DFT results

PET-OMat-S (machine-learned potential) gives rhombohedral NaGaSSe [R3m] (remark: doubtful: it includes the strain energy of another functional's geometry) a formation energy of -0.14 eV/atom.

PBE gives trigonal ordered Ga₀.₅Al₀.₅N [P3m1] (remark: doubtful: it includes the strain energy of another functional's geometry) a formation energy of -0.95 eV/atom.

Experimentally, LaOF (R-3m) has a formation enthalpy of -1211 kJ/mol (powder, 298 K, oxide melt drop solution calorimetry). SevenNet-0 (machine-learned potential) gives tetragonal lanthanum oxide fluoride [P4/nmm] a formation energy of -3.89 eV/atom.

PET-OMAD-S (machine-learned potential) predicts that trigonal hafnium tungsten molybdenum nitride HfW₂Mo₃N₆ [P3̄m1] has a formation energy of -0.67 eV/atom.